Relaxed structures from a DFT study of interstitial Cu in Si (Fd-3m); neutral

They can include metastable forms, forms that only their symmetry keeps from distorting, and reference structures, such as a clean host or a free molecule. Many lattices were held, and may come from another functional.

A supercell with the defect (1 Cu and 64 Si atoms, net moment 1 μB), relaxed in r2SCAN:
65
Lattice="0 0 10.8796 0 -10.8796 0 10.8796 0 0" pbc="T T T"
Si 0.714 -10.234 0.716
Si 6.115 -10.202 0.684
Si 3.403 -7.476 0.684
Si 8.804 -7.445 0.716
Si 0.682 -4.756 0.684
Si 6.11 -4.75 0.677
Si 3.408 -2.049 0.677
Si 8.836 -2.044 0.684
Si 4.759 -8.839 2.04
Si 2.04 -6.118 2.042
Si 4.759 -3.399 2.043
Si 10.199 -3.4 2.04
Si 7.478 -0.681 2.042
Si 10.199 -8.839 2.055
Si 7.447 -6.087 2.073
Si 2.071 -0.712 2.073
Si 3.408 -10.195 3.41
Si 8.836 -10.202 3.405
Si 0.682 -7.476 3.405
Si 6.11 -7.484 3.41
Si 3.4 -4.759 3.402
Si 8.843 -4.75 3.41
Si 0.675 -2.049 3.41
Si 6.118 -2.04 3.402
Si 2.038 -8.839 4.761
Si 7.48 -8.839 4.761
Si 4.759 -6.118 4.761
Si 10.199 -6.12 4.761
Si 2.041 -3.399 4.761
Si 7.477 -3.4 4.761
Si 4.759 -0.681 4.761
Si 10.199 -0.679 4.761
Si 0.682 -10.202 6.117
Si 6.11 -10.195 6.112
Si 3.408 -7.484 6.112
Si 8.836 -7.476 6.117
Si 0.675 -4.75 6.112
Si 6.118 -4.759 6.12
Si 3.4 -2.04 6.12
Si 8.843 -2.049 6.112
Si 2.072 -6.087 7.449
Si 7.447 -0.712 7.449
Si 4.759 -8.839 7.482
Si 10.199 -8.839 7.467
Si 7.478 -6.118 7.48
Si 4.759 -3.399 7.479
Si 10.199 -3.4 7.482
Si 2.04 -0.681 7.48
Si 3.403 -10.202 8.838
Si 8.805 -10.234 8.806
Si 6.115 -7.476 8.838
Si 0.714 -7.445 8.806
Si 3.408 -4.75 8.845
Si 8.836 -4.756 8.838
Si 0.682 -2.044 8.838
Si 6.11 -2.049 8.845
Si 2.053 -8.839 10.201
Si 7.466 -8.839 10.201
Cu 10.199 -8.838 10.2
Si 4.759 -6.12 10.201
Si 10.199 -6.106 10.201
Si 2.038 -3.4 10.201
Si 7.48 -3.4 10.201
Si 4.759 -0.679 10.201
Si 10.199 -0.693 10.201

A supercell with the defect (1 Cu and 216 Si atoms, net moment 1 μB), relaxed in r2SCAN:
217
Lattice="0 0 16.3194 0 -16.3194 0 16.3194 0 0" pbc="T T T"
Si 0.716 -15.676 0.716
Si 6.12 -15.64 0.68
Si 11.555 -15.644 0.684
Si 3.405 -12.916 0.684
Si 8.84 -12.92 0.68
Si 14.244 -12.884 0.716
Si 0.684 -10.195 0.684
Si 6.12 -10.199 0.68
Si 11.548 -10.188 0.676
Si 3.401 -7.48 0.68
Si 8.838 -7.478 0.68
Si 14.28 -7.48 0.68
Si 0.68 -4.76 0.68
Si 6.122 -4.762 0.68
Si 11.559 -4.76 0.68
Si 3.412 -2.052 0.676
Si 8.84 -2.041 0.68
Si 14.275 -2.045 0.684
Si 4.761 -14.28 2.04
Si 10.197 -14.279 2.04
Si 2.042 -11.557 2.042
Si 7.479 -11.559 2.04
Si 4.76 -8.839 2.04
Si 10.194 -8.834 2.042
Si 15.639 -8.838 2.04
Si 2.04 -6.12 2.04
Si 7.479 -6.12 2.04
Si 12.919 -6.119 2.04
Si 4.765 -3.405 2.042
Si 10.199 -3.4 2.04
Si 15.64 -3.402 2.04
Si 7.48 -0.68 2.04
Si 12.917 -0.682 2.042
Si 15.639 -14.279 2.055
Si 12.883 -11.523 2.076
Si 2.076 -0.716 2.076
Si 3.412 -15.636 3.412
Si 8.84 -15.64 3.401
Si 14.275 -15.644 3.404
Si 0.684 -12.916 3.404
Si 6.12 -12.92 3.401
Si 11.548 -12.923 3.412
Si 3.402 -10.198 3.401
Si 8.838 -10.199 3.4
Si 14.283 -10.188 3.412
Si 0.68 -7.48 3.401
Si 6.12 -7.48 3.4
Si 11.559 -7.478 3.4
Si 3.401 -4.762 3.4
Si 8.84 -4.76 3.4
Si 14.28 -4.76 3.401
Si 0.677 -2.052 3.412
Si 6.122 -2.041 3.4
Si 11.558 -2.042 3.401
Si 2.04 -14.28 4.762
Si 7.479 -14.279 4.76
Si 12.919 -14.279 4.762
Si 4.76 -11.56 4.76
Si 10.194 -11.557 4.765
Si 15.639 -11.559 4.762
Si 2.039 -8.839 4.76
Si 7.479 -8.839 4.76
Si 12.917 -8.834 4.765
Si 4.76 -6.12 4.76
Si 10.199 -6.119 4.76
Si 15.639 -6.12 4.76
Si 2.042 -3.405 4.765
Si 7.48 -3.4 4.76
Si 12.92 -3.4 4.76
Si 4.765 -0.682 4.765
Si 10.199 -0.679 4.76
Si 15.64 -0.68 4.762
Si 0.68 -15.64 6.12
Si 6.122 -15.64 6.122
Si 11.559 -15.64 6.12
Si 3.401 -12.92 6.12
Si 8.838 -12.92 6.122
Si 14.28 -12.92 6.12
Si 0.68 -10.199 6.12
Si 6.12 -10.2 6.12
Si 11.559 -10.199 6.121
Si 3.4 -7.48 6.12
Si 8.84 -7.48 6.119
Si 14.28 -7.478 6.122
Si 0.68 -4.762 6.122
Si 6.12 -4.76 6.119
Si 11.56 -4.76 6.12
Si 3.401 -2.041 6.121
Si 8.84 -2.04 6.12
Si 14.28 -2.041 6.12
Si 4.76 -14.279 7.48
Si 10.199 -14.279 7.48
Si 15.639 -14.279 7.48
Si 2.04 -11.559 7.479
Si 7.479 -11.559 7.48
Si 12.919 -11.559 7.48
Si 4.76 -8.839 7.479
Si 10.199 -8.839 7.481
Si 15.639 -8.839 7.48
Si 2.04 -6.12 7.48
Si 7.479 -6.12 7.48
Si 12.919 -6.12 7.48
Si 4.76 -3.4 7.481
Si 10.199 -3.4 7.479
Si 15.639 -3.4 7.48
Si 2.04 -0.68 7.48
Si 7.479 -0.68 7.48
Si 12.919 -0.68 7.479
Si 3.401 -15.64 8.839
Si 8.838 -15.64 8.837
Si 14.28 -15.64 8.839
Si 0.68 -12.92 8.839
Si 6.122 -12.92 8.837
Si 11.559 -12.92 8.839
Si 3.401 -10.199 8.838
Si 8.84 -10.2 8.839
Si 14.28 -10.199 8.839
Si 0.68 -7.478 8.837
Si 6.12 -7.48 8.839
Si 11.56 -7.48 8.839
Si 3.4 -4.76 8.839
Si 8.84 -4.76 8.839
Si 14.28 -4.762 8.837
Si 0.68 -2.041 8.839
Si 6.12 -2.04 8.839
Si 11.559 -2.041 8.838
Si 2.04 -14.279 10.198
Si 7.479 -14.279 10.2
Si 12.919 -14.28 10.198
Si 4.765 -11.557 10.195
Si 10.199 -11.56 10.2
Si 15.64 -11.559 10.198
Si 2.042 -8.834 10.195
Si 7.48 -8.839 10.2
Si 12.92 -8.839 10.2
Si 4.76 -6.119 10.2
Si 10.199 -6.12 10.2
Si 15.639 -6.12 10.2
Si 2.039 -3.4 10.2
Si 7.479 -3.4 10.2
Si 12.917 -3.405 10.195
Si 4.76 -0.679 10.2
Si 10.194 -0.682 10.195
Si 15.639 -0.68 10.198
Si 11.548 -15.636 11.547
Si 3.412 -12.923 11.547
Si 0.677 -10.188 11.547
Si 14.283 -2.052 11.547
Si 0.684 -15.644 11.555
Si 6.12 -15.64 11.558
Si 8.84 -12.92 11.558
Si 14.275 -12.916 11.555
Si 6.122 -10.199 11.559
Si 11.558 -10.198 11.558
Si 3.401 -7.478 11.559
Si 8.84 -7.48 11.559
Si 14.28 -7.48 11.558
Si 0.68 -4.76 11.558
Si 6.12 -4.76 11.559
Si 11.559 -4.762 11.559
Si 3.402 -2.042 11.558
Si 8.838 -2.041 11.559
Si 4.761 -14.279 12.92
Si 10.197 -14.28 12.92
Si 15.639 -14.279 12.905
Si 7.48 -11.559 12.92
Si 12.917 -11.557 12.918
Si 2.076 -11.523 12.884
Si 4.765 -8.834 12.918
Si 10.199 -8.839 12.92
Si 15.64 -8.838 12.92
Si 2.04 -6.119 12.92
Si 7.479 -6.12 12.92
Si 12.919 -6.12 12.92
Si 4.76 -3.4 12.92
Si 10.194 -3.405 12.918
Si 15.639 -3.402 12.92
Si 2.042 -0.682 12.918
Si 7.479 -0.68 12.92
Si 12.883 -0.716 12.884
Si 14.244 -15.676 14.243
Si 0.716 -12.884 14.243
Si 3.405 -15.644 14.275
Si 8.84 -15.64 14.279
Si 6.12 -12.92 14.279
Si 11.555 -12.916 14.275
Si 3.412 -10.188 14.283
Si 8.84 -10.199 14.279
Si 14.275 -10.195 14.275
Si 0.68 -7.48 14.279
Si 6.122 -7.478 14.279
Si 11.559 -7.48 14.279
Si 3.401 -4.76 14.279
Si 8.838 -4.762 14.279
Si 14.28 -4.76 14.279
Si 11.548 -2.052 14.283
Si 0.684 -2.045 14.275
Si 6.12 -2.041 14.279
Si 2.054 -14.279 15.64
Si 7.479 -14.279 15.64
Si 12.905 -14.279 15.64
Cu 15.639 -14.279 15.639
Si 4.761 -11.559 15.639
Si 10.197 -11.559 15.64
Si 15.639 -11.545 15.64
Si 2.04 -8.838 15.639
Si 7.479 -8.839 15.64
Si 12.919 -8.838 15.64
Si 4.76 -6.12 15.64
Si 10.199 -6.12 15.64
Si 15.639 -6.12 15.64
Si 2.04 -3.402 15.64
Si 7.479 -3.4 15.64
Si 12.919 -3.402 15.639
Si 4.761 -0.68 15.64
Si 10.197 -0.68 15.639
Si 15.639 -0.694 15.64

A supercell with the defect (1 Cu and 64 Si atoms, net moment 1 μB), relaxed in HSE06 with r2SCAN's correction to the forces for the k-mesh:
65
Lattice="0 0 10.8634 0 -10.8634 0 10.8634 0 0" pbc="T T T"
Si 0.719 -10.225 0.716
Si 6.107 -10.189 0.681
Si 3.401 -7.467 0.681
Si 8.785 -7.427 0.72
Si 0.683 -4.749 0.681
Si 6.101 -4.743 0.672
Si 3.405 -2.047 0.673
Si 8.825 -2.043 0.681
Si 4.752 -8.826 2.037
Si 2.037 -6.109 2.039
Si 4.751 -3.393 2.04
Si 10.183 -3.394 2.037
Si 7.467 -0.679 2.039
Si 10.183 -8.825 2.054
Si 7.43 -6.072 2.075
Si 2.07 -0.713 2.074
Si 3.406 -10.18 3.404
Si 8.824 -10.189 3.398
Si 0.683 -7.466 3.398
Si 6.101 -7.475 3.404
Si 3.397 -4.753 3.394
Si 8.832 -4.743 3.404
Si 0.674 -2.048 3.404
Si 6.111 -2.039 3.394
Si 2.035 -8.825 4.753
Si 7.468 -8.825 4.753
Si 4.751 -6.107 4.754
Si 10.183 -6.11 4.753
Si 2.038 -3.394 4.753
Si 7.465 -3.393 4.754
Si 4.752 -0.68 4.753
Si 10.183 -0.677 4.753
Si 0.684 -10.189 6.104
Si 6.101 -10.18 6.099
Si 3.405 -7.474 6.1
Si 8.825 -7.467 6.105
Si 6.111 -4.753 6.109
Si 0.674 -4.743 6.099
Si 3.397 -2.039 6.108
Si 8.832 -2.048 6.1
Si 2.07 -6.073 7.435
Si 7.431 -0.713 7.434
Si 4.752 -8.825 7.471
Si 10.184 -8.827 7.453
Si 7.467 -6.108 7.468
Si 4.752 -3.394 7.468
Si 10.183 -3.394 7.47
Si 2.037 -0.679 7.468
Si 3.401 -10.189 8.822
Si 8.788 -10.225 8.785
Si 6.107 -7.466 8.822
Si 0.719 -7.431 8.786
Si 3.406 -4.743 8.831
Si 8.824 -4.749 8.822
Si 0.684 -2.043 8.821
Si 6.101 -2.048 8.831
Si 2.052 -8.826 10.184
Si 7.451 -8.825 10.186
Cu 10.18 -8.822 10.188
Si 4.752 -6.11 10.185
Si 10.183 -6.093 10.186
Si 2.035 -3.394 10.185
Si 7.468 -3.394 10.185
Si 4.752 -0.677 10.185
Si 10.184 -0.694 10.184

A supercell with the defect (1 Cu and 64 Si atoms, net moment 1 μB), relaxed in PBEsol with r2SCAN's correction to the forces for the k-mesh:
65
Lattice="0 0 10.8716 0 -10.8716 0 10.8716 0 0" pbc="T T T"
Si 0.718 -10.231 0.717
Si 6.114 -10.195 0.681
Si 3.4 -7.472 0.681
Si 8.794 -7.435 0.719
Si 0.682 -4.755 0.681
Si 6.105 -4.746 0.672
Si 3.409 -2.05 0.671
Si 8.831 -2.041 0.681
Si 4.755 -8.832 2.037
Si 10.19 -8.831 2.048
Si 2.038 -6.112 2.041
Si 4.755 -3.396 2.042
Si 10.191 -3.396 2.037
Si 7.471 -0.679 2.041
Si 7.434 -6.075 2.078
Si 2.074 -0.715 2.072
Si 3.408 -10.187 3.406
Si 8.831 -10.195 3.399
Si 0.682 -7.472 3.399
Si 6.105 -7.481 3.407
Si 3.399 -4.756 3.397
Si 8.84 -4.746 3.407
Si 0.674 -2.049 3.406
Si 6.115 -2.04 3.397
Si 2.034 -8.833 4.756
Si 7.476 -8.832 4.757
Si 4.755 -6.111 4.757
Si 10.191 -6.117 4.757
Si 2.039 -3.396 4.757
Si 7.47 -3.396 4.757
Si 4.755 -0.68 4.757
Si 10.192 -0.676 4.756
Si 0.683 -10.195 6.111
Si 6.106 -10.187 6.104
Si 3.409 -7.483 6.103
Si 8.831 -7.472 6.113
Si 6.115 -4.756 6.113
Si 0.674 -4.748 6.104
Si 8.842 -2.051 6.103
Si 3.399 -2.04 6.113
Si 2.074 -6.081 7.438
Si 7.439 -0.715 7.438
Si 4.756 -8.833 7.478
Si 10.191 -8.832 7.466
Si 7.471 -6.112 7.475
Si 4.755 -3.396 7.473
Si 10.192 -3.397 7.478
Si 2.038 -0.679 7.474
Si 3.401 -10.195 8.83
Si 8.795 -10.231 8.793
Si 6.114 -7.473 8.83
Si 0.718 -7.436 8.794
Si 8.831 -4.755 8.83
Si 3.408 -4.748 8.838
Si 0.683 -2.042 8.83
Si 6.107 -2.049 8.838
Si 2.047 -8.832 10.193
Si 7.465 -8.832 10.193
Cu 10.189 -8.83 10.194
Si 4.755 -6.117 10.193
Si 10.19 -6.106 10.193
Si 2.034 -3.397 10.192
Si 7.476 -3.396 10.193
Si 4.756 -0.675 10.192
Si 10.191 -0.688 10.193
